BiGaTeO6 (space group P312); hybrid DFT (HSE06); computed least direct gap 3.83 eV; computed band gap with spin-orbit coupling 3.02 eV; density 7.24 g/cm³; energy above competing phases -34 meV/atom; vs experiment: band gap = 3.49 eV (298 K, UV-vis diffuse reflectance)
MgV₄O₁₀ (space group P1̄, no. 2); r2SCAN+U; volume 12 Å³/atom
Mg₆Sn₁₀IrSbO₃₀ (space group Cm, no. 8); hybrid DFT (HSE06); net magnetic moment 0.0 μB/atom
Zn₃Ga₁₀As₄Te₁₂ (space group P4̄3n, no. 218); r2SCAN+rVV10; computed band gap 0.8 eV
BaSrTa₂O₇ (001) (space group Immm, no. 71); DFT (r2SCAN); surface energy 0.7 J/m2
GdCu₁₈In₉Ga₈O₃₆ (space group P3m1, no. 156); DFT (r2SCAN); bulk modulus 150 GPa
Cu3PS4 (space group Pmn21); r2SCAN+rVV10; formation energy -0.4 eV/atom
Ba2NiWO6 (space group Fm-3m); DFT (r2SCAN); computed band gap 3.0 eV; vs experiment: band gap = 3.2 eV (powder, UV-visible diffuse reflectance)
W₂Tc₃ (301) (space group P4₂/mnm, no. 136); DFT (r2SCAN); work function 4.5 eV
Na₃Bi₃Se₄S₂ (space group P3̄m1, no. 164); G0W0@r2SCAN (with r2SCAN's spin-orbit coupling added); computed least direct gap by G0W0 with spin-orbit coupling 1.32 eV; computed excess of the least direct gap over the band gap by G0W0 with spin-orbit coupling 0.20 eV
Sr₁₂Ca₄BiAs₃Te₁₀ (space group R3m, no. 160); r2SCAN+rVV10; shear modulus 22 GPa; Young's modulus 56 GPa
ZnTiN₂ (100) (space group Pna2₁, no. 33), slab: large; learned potential, on a structure that it relaxed and DFT didn't; adsorption energy of CO by a learned potential, on a structure that it relaxed and DFT didn't -1.16 eV; adsorption energy of N2 by a learned potential, on a structure that it relaxed and DFT didn't -0.63 eV; adsorption energy of CO less that of N2 by a learned potential, on a structure that it relaxed and DFT didn't -0.53 eV
SnTe (space group R3̄, no. 148); r2SCAN+rVV10; density 4.59 g/cm³; energy above competing phases 171 meV/atom; cohesive energy 3.10 eV/atom; vs experiment: SnTe (Fm-3m): density = 6.45 g/cm³ (298 K), cohesive energy = 568 kJ/mol, or 2.94 eV per atom (heats of formation)
Ge₉Se₁₆F₄ (001) (space group P1, no. 1); band alignment in G0W0 (on r2SCAN's bands) (remark: from the mean of two unlike faces); ionisation energy by G0W0 at the most stable face 7.80 eV; electron affinity by G0W0 4.82 eV
zincblende CdSe (331); DFT (r2SCAN) (remark: may be polar); surface energy 0.5 J/m2
Sc₅GaN₅ (space group P4/mmm, no. 123); DFT (r2SCAN); volume 12 Å³/atom
Zn₅S₃F₄ (space group P2₁2₁2, no. 18); r2SCAN+rVV10; static permittivity that screens a point charge 8.8
Ta₂WAu (space group P4/nmm, no. 129); DFT (r2SCAN); density 17.95 g/cm³; energy above competing phases 18 meV/atom; cohesive energy 6.96 eV/atom; states at Fermi level 0.52 per eV per atom
beta-HgCrO₄ (112), on: cation; r2SCAN+U; adsorption energy of H2O on a metal or metalloid ion -0.49 eV; adsorption energy of NH3 on a metal or metalloid ion -1.11 eV; adsorption energy of H2O on a metal or metalloid ion less that of NH3 0.62 eV
Fe₅Si₃ (space group Cmmm, no. 65); DFT (r2SCAN); net magnetic moment 0.0 μB/atom; vs experiment: Fe5Si3 (D8_8 (Mn5Si3 type), P63/mcm): saturation moment per atom = 0.606 μB (0 K)
Re₃CO (0001) (space group P3̄m1, no. 164); DFT (r2SCAN); surface energy 0.0 J/m2
Sr₄Ca₃Pd₁₇ (space group P4̄3m, no. 215), neutral Pd vacancy defect (VPd), Pd-rich; DFT (r2SCAN); formation energy -0.1 eV
Al₂(CN₂)₃ (space group R3̄c, no. 167); DFT (r2SCAN); hole self-trapping energy 0.24 eV; depth of the self-trapped hole's level 0.85 eV
Y₃Ge₅ (010) (space group Fdd2, no. 43); DFT (r2SCAN); surface energy 0.8 J/m2
KNaSr₄Ti₄Ta₂N₁₂ (space group P4/nmm, no. 129); DFT (r2SCAN); density 5.23 g/cm³; energy above competing phases 43 meV/atom; cohesive energy 5.62 eV/atom
Sr3Al2N4 (space group Pnna); DFT (r2SCAN); net magnetic moment 0.0 μB/atom
HfSnO4 (space group Amm2); DFT (r2SCAN); shear modulus 103 GPa; Young's modulus 266 GPa
ScRhZrRuTe₂ (space group P2₁/m, no. 11); DFT (r2SCAN); volume 19 Å³/atom
NiB₄₈As₈ (space group Cm, no. 8), interstitial H (Hᵢ); r2SCAN, against HSE06's band edges; defect's donor level, below the conduction-band bottom 0.39 eV; defect's acceptor level, above the valence-band top 1.76 eV; defect's deepest level, from the nearer band edge 0.39 eV; formation energy of interstitial H⁺ at the valence-band top 0.82 eV
RbLaZrO₄ (space group P4̄2₁m, no. 113); DFT (r2SCAN); shear modulus 38 GPa; Young's modulus 99 GPa
BiVO₃ (space group P2₁/c, no. 14); r2SCAN+U; volume 12 Å³/atom
Cs₂Ti₆O₆N₃ (space group P3̄, no. 147); DFT (r2SCAN); volume 20 Å³/atom